Computed values

SnZrICl₅ in P1 by PBEsol -> calculated electronic band gap 1.99 eV
BiSeCl in R3m by HSE06+D3(BJ) -> calculated E_g (direct) 1.973 eV
HfZr₂SnO₈ in P4̄2m by r2SCAN (remark: doubtful: two programs disagree under PBEsol) -> directionally averaged hole effective mass (harmonic mean) 2.950 m_e
Ba₂BiNbO₆ in R3̄ by MN12-SX -> calculated electronic band gap 3.43 eV; vs measured: Ba2BiNbO6 (double perovskite, R-3): band gap = 2.8 eV (film, 300 K, UV-vis-NIR absorption)
BeZn3S2Se2 in Cmm2 by PET-OMat-S (machine-learned potential) -> arithmetic mean of the Voigt and Reuss shear moduli 34.95 GPa, Hill Young's modulus E_H 89.17 GPa, Poisson's ratio (Hill) 0.276, aggregate compressional wave velocity V_P 5.077 km s⁻¹, polycrystalline transverse sound velocity 2.825 km s⁻¹, Θ_D (elastic) 343.6 K
Cs₂PuBr₆ in P3̄m1 by PBEsol -> ΔH_f -1.78 eV per atom; vs measured: Cs2PuBr6 (Fm-3m): formation enthalpy = -1698 kJ/mol (298.15 K, selected value of the NEA critical review)
Rb2InGaH4 in Amm2 by PBEsol -> Θ_D (elastic) 198.5 K
NbAu in Cmme by MACE-MPA-0 (machine-learned potential) -> atomic volume 18.0 A^3/atom
cinnabar-type HgO, [0001] axis strained uniaxially by +0.8% by rVV10 -> atomic volume 17.1 A^3/atom; vs measured: unstrained HgO (Imm2): volume = 16.13 Å³/atom (diffraction)
zinc blende HgTe, biaxially strained by -1.5% in the (001) plane by HSE06 -> calculated electronic band gap 0.00 eV; vs measured: unstrained HgTe (F-43m): band gap = 0.0 eV (300 K)
Ti2ZrS4Se2 in P3m1 by vdW-DF-cx -> atomic volume 20.4 A^3/atom
MgCdSn2P4 in I-4 by PBEsol (remark: without LO-TO splitting) -> highest phonon wavenumber at q = 0 (without LO–TO splitting) 361 cm-1
rock salt MgSe, pressurized to 1.5 GPa by PET-OMAD-S (machine-learned potential) -> atomic volume 19.8 A^3/atom
Al₂IClBr₄ in P1 by rVV10 (remark: doubtful: it relaxed to a cell whose proportions differ from the given one's by over 8%) -> compression modulus 20 GPa
Ga₂Se₂Te in I4₁md by HSE06 -> lowest zone-center optical phonon frequency (negative if imaginary) 42.50 cm-1
B4 ZnO, biaxially strained by +2.4% in the (101̄0) plane by r2SCAN -> atomic volume 12.0 A^3/atom; vs measured: unstrained ZnO (P63mc): volume = 11.90 Å³/atom (293 K, diffraction)
Ta₅VC₃ in P3m1 by PBEsol -> lowest zone-center optical phonon frequency (negative if imaginary) 57.44 cm-1, phonon-induced electrical resistivity parallel to the basal plane at 300 K 22.97 μΩ-cm, phonon-limited resistivity along the c axis at 300 K 23.80 μΩ-cm, electron-phonon coupling parameter 0.211, average distance an electron travels between collisions at 300 K 14.63 nm
TaNbMo6 in Amm2 by PET-OMAD-S (machine-learned potential) -> atomic volume 15.8 A^3/atom
diamond (C), [111] axis strained uniaxially by +2.4% by PBEsol -> lowest zone-center optical phonon frequency (negative if imaginary) 1234 cm-1, direction-averaged optical dielectric constant 5.845, orientationally averaged refractive index in the long-wavelength limit 2.418, Δn (n_e − n_o) 0.066; vs measured: unstrained C (diamond, Fd-3m): electronic permittivity = 5.5 (table mostly at 300 K), refractive index = 2.42 (visible light); unstrained C (graphite, P63/mmc): size of the birefringence = 0.5 (single crystal)
BaCu₂VS₄ in I222 by r2SCAN -> atomic volume 22.8 A^3/atom
Hf3CN2 in P-3m1 by mBEEF (remark: doubtful: it includes the strain energy of another functional's geometry) -> ΔH_f -1.61 eV per atom
Mg₃Sc₄Ti in P4/mmm by MS-B86bl -> atomic volume 23.3 A^3/atom
K2Sb2STe2Se in P1 by PBEsol -> atomic volume 34.3 A^3/atom
Fr₂Cs₆Te₃Se in Fmm2 by r2SCAN -> ρ_calc 4.055 g/cm3, mean NN distance 3.766 Å, cell length a 12.55 Å, cell parameter along the b axis 12.55 Å, lattice constant c 17.73 Å, average distance from the Cs site to its 10 nearest neighbors 4.197 Å